Calculated properties

Experiment gives CrH (P63/mmc) a formation enthalpy of -6 kJ/mol, or -0.031 eV/atom (298 to 423 K). We ran r2SCAN+rVV10 on hexagonal CrH in P63/mmc and found that its formation energy is 0.0 eV per atom.
In the lab, ZnMn2O4 (I41/amd) shows a band gap of 1.7 eV (spinel, p-type). When spinel ZnMn2O4 is calculated with PBE+D3, the calculated band gap is 0.8 eV.
When hausmannite (Mn3O4) is calculated with PBE+D3 (remark: D3 may have made this false), the elastic constant C33 is 143 GPa, the elastic constant C44 is 41.5 GPa and the elastic constant C66 is 24.1 GPa.
Experiment gives LiBr (Fm-3m) a highest zone-centre phonon of 170 cm⁻¹ (film, far-infrared transmission). When NaCl-type LiBr is calculated with vdW-DF-cx (remark: without LO-TO splitting), the highest zone-center phonon frequency is 189 cm⁻¹.